Formula  Space group  System  Method  Result  measured
triclinic VNb₄MgO₁₂  P1  -  r²SCAN+U  thermal-conductivity-weighted median phonon mean free path Λ50 at 300 K (Boltzmann transport, r2SCAN with Hubbard U) 42.8 nm; 4-phonon to total scattering rate ratio τ_4ph⁻¹/τ_tot⁻¹ for heat-carrying modes (phonon BTE, r2SCAN+U, 300 K) 4.7 %  -
Rb2Au3In  Pmma  -  r²SCAN  volumetric mass density 8.38 g cm⁻³; energy relative to the most stable decomposition products -42 meV per atom; cohesive energy (E_coh) 2.75 eV per atom; total DOS at the Fermi energy 0.10 per eV per atom  -
monoclinic Ru₃Ca₂O₈  C2/m  -  r²SCAN  shear elastic modulus 48 GPa; elastic modulus (E) 128 GPa  -
tetragonal MgAg₂SiS₄  I-42m  -  HSE  computed E_gap 2.67 eV  -
orthorhombic ordered Mg₀.₇₅Hg₀.₂₅O(120) slab  Pmn2₁  -  r²SCAN  E_surf 1.15 J/m2  -
orthorhombic Sc₂SeS₂  Immm  -  Boltzmann equation in r²SCAN  fractional contribution of intermode tunnelling to κph at T = 300 K from the phonon Boltzmann equation in r2SCAN 1.44 %; κph anisotropy ratio (max/min, 300 K, r2SCAN-BTE) 1.69; smallest principal value of the lattice thermal conductivity tensor at 300 K from the Boltzmann transport equation with r²SCAN 7.62 W m⁻¹ K⁻¹; average phonon broadening relative to mode frequency at 300 K from the BTE with the r2SCAN functional 1.46 %; direction-averaged lattice contribution to the thermal conductivity at 300 K from Boltzmann transport theory at the r2SCAN level 10.12 W m⁻¹ K⁻¹; average lattice thermal conductivity at 300 K for a grain size of 50 nm (r2SCAN) 4.9 W m⁻¹ K⁻¹  -
Sr2IrAl  R3m  -  optB86b-vdW  V/N 32.0 A^3/atom  -
cubic ZrOSe  P2₁3  -  HSE  computed minimum vertical gap between the valence and conduction bands 3.62 eV  -
Mo9Se11  P63/m  (10-10) surface  r²SCAN  E_surf 0.27 J/m2  -
rock-salt RbBr  -  -  r²SCAN  V/N 41.5 A^3/atom  volume 40.65 Å³/atom (diffraction)
tetragonal BeSiP₂  I-42d  -  r²SCAN  V/N 16.7 A^3/atom  -
monoclinic Mg₃SeS₂  Cc  -  an independent-particle absorption spectrum (r²SCAN+rVV10, shifted to G0W0's gap)  computed offset of the absorption edge above Eg 0.06 eV  -